Simulation summary

We ran PBE+U on SrV2Ta2O9 [Cmc21, orthorhombic] and found that its magnetization M is 0.29 μ_B/atom.
We ran r2SCAN+rVV10 on BiVSe4 [Cm] (remark: doubtful: it includes the strain energy of another functional's geometry) and found that its ΔEf is -0.36 eV per atom.
When InGa2As3 [Imm2, orthorhombic] ([001] axis strained uniaxially by +3%) is calculated with r2SCAN+D3(BJ) (remark: doubtful: so small a gap may close between the k-points), the theoretical band gap is 0.06 eV.
When rock-salt barium selenide is calculated with PBE0, the theoretical band gap is 3.56 eV. Measurements on it find a band gap of 3.6 eV.
When ZrGeO4 [I41/a] (+1.2% biaxial strain in the (110) plane) is calculated with DFT (PBEsol), the theoretical band gap is 3.83 eV.
We ran SCAN on TlGaBi2 [P4/mmm] (on the lattice of TlInBi2) (remark: doubtful) and found that its mean Fermi velocity ⟨vF⟩ is 6.503 10⁵ m/s.
We ran BLYP on Bi7Sb [R3m] (+1% uniaxial strain along [0001]) (remark: doubtful: it relaxed to a cell whose proportions differ from the given one's by over 8%) and found that its atomic volume is 42.5 Å^3/atom.
We ran CHGNet 0.3.0 (machine-learned potential) on Ga3AsSb2 [P3m1, trigonal] ((0001) in-plane biaxial strain of +1%) and found that its E_strain is 0.806 meV atom⁻¹ and its average in-plane normal stress (+ tensile, − compressive) is 0.468 GPa.
When Ge2Si4C [Cm, monoclinic] is calculated with DFT (PBEsol), the electronic DOS in a window of about ±0.4 eV centered on the Fermi energy is 0.072 states/eV per atom.
We ran DFT-LDA on MoSTe [R3m, rhombohedral] ((0001) in-plane biaxial strain of -2.4%) and found that its atomic volume is 19.4 Å^3/atom.
We ran DFT (PBE) on cristobalite-type boron phosphate ([110] axis strained uniaxially by -1.5%) and found that its theoretical smallest direct gap is 7.439 eV.
When an ultrathin sheet of WPI is calculated with MACE-MPA-0 (machine-learned potential) (remark: without LO-TO splitting), the highest optical phonon frequency at Γ is 261 cm-1.
We ran rSCAN on Bi2InGaO6 [P-6m2, hexagonal] and found that its ΔEf is -1.57 eV per atom.
We ran PET-OMAD-S (machine-learned potential) on ZrTaMn [Imma, orthorhombic] (-3% (010) biaxial strain, out-of-plane dimension fixed) and found that its E_strain is 37.18 meV atom⁻¹ and its average in-plane normal stress (+ tensile, − compressive) is -13.12 GPa.
When TiOHCl [Pmm2, orthorhombic] ((001) in-plane biaxial strain of +1.6%) is calculated with DFT (PBE), the theoretical band gap is 0.00 eV.
When GaAlS3 [Cm] is calculated with MACE-MPA-0 (machine-learned potential), the lowest zone-centre optic mode frequency (negative when imaginary) is 70.39 cm-1.
When LuGaAl2O6 [R3, rhombohedral] ((10-10) in-plane biaxial strain of +1.2%) is calculated with DFT (PBE), the theoretical band gap is 3.59 eV.
When MnFePtNi [P4mm, tetragonal] is calculated with MACE-MPA-0 (machine-learned potential) (remark: without LO-TO splitting), the highest optical phonon frequency at Γ is 236 cm-1.
We ran DFT (PBE) on RbKLa2S4 [C2/m, monoclinic] and found that its average of the 6 shortest interatomic distances from the La site is 2.920 Å.
We ran MACE-MPA-0 (machine-learned potential) on CdHgSTe [R3m, rhombohedral] (remark: without LO-TO splitting) and found that its highest optical phonon frequency at Γ is 222 cm-1.
When TiTa2CN2 [P-3m1, trigonal] is calculated with DFT (PBEsol), the electronic DOS in a window of about ±0.2 eV centered on the Fermi energy is 0.400 states/eV per atom, the direction-averaged Drude plasma frequency is 8.309 eV, the ħω_p,ab is 8.304 eV, the ħω_p,c is 8.319 eV, the ρ0λ averaged over transport directions is 6.068 10⁻¹⁶ Ω m² and the basal-plane ρλ is 6.046 10⁻¹⁶ Ω m².
When Li2CuTeS3I [Cm, monoclinic] is calculated with DFT (PBE), the theoretical smallest direct gap is 1.234 eV.
When Ru6Ir [P-3m1, trigonal] (at p = 6 GPa) is calculated with PW91, the theoretical band gap is 0.00 eV.
We ran TPSS on Ag4PdNiSn2 [P-4m2, tetragonal] (remark: doubtful) and found that its electronic density of states at the Fermi level N(EF) is 0.425 states/eV per atom.
When ZrCd3 [Pm-3m, cubic] is calculated with DFT (PBEsol), the bulk modulus B0 is 91 GPa.
We ran DFT (PBEsol) on K5AgSe3 [P-62m] and found that its electron effective mass is 0.26 mₑ.
When AlB3N3P [Cm, monoclinic] is calculated with vdW-DF-C09 (remark: doubtful), the hole eff. mass (directional harmonic avg.) is 0.449 mₑ.
We ran rev-vdW-DF2 on SnPbSTe [Pmn21] (-3% biaxial strain in the (010) plane) and found that its d_max from Pb to its first coordination shell is 2.912 Å and its ε⊥ (normal to the (010) plane) is 1.881 %.
When TaMo3S6Se2 [Pm] (-2% biaxial strain in the (001) plane) is calculated with PBE+D3(BJ), the E_strain is 12.21 meV atom⁻¹ and the average in-plane normal stress (+ tensile, − compressive) is -5.221 GPa.
We ran PET-OMAD-S (machine-learned potential) on In3Al2NP4 [R3m, rhombohedral] and found that its θD^el is 348.3 K.
When LiKBr2 [P4/mmm] is calculated with PET-MAD-S 1.6 (machine-learned potential), the ΔEf is -1.75 eV per atom.
We ran DFT-LDA on ordered Sb0.5P1.5Al [P3m1, trigonal] and found that its density is 3.263 g/cm³, its mean NN distance is 2.388 Å, its unit-cell edge length a is 3.847 Å, its lattice constant c is 10.67 Å and its average of the 4 shortest interatomic distances from the Sb site is 2.726 Å.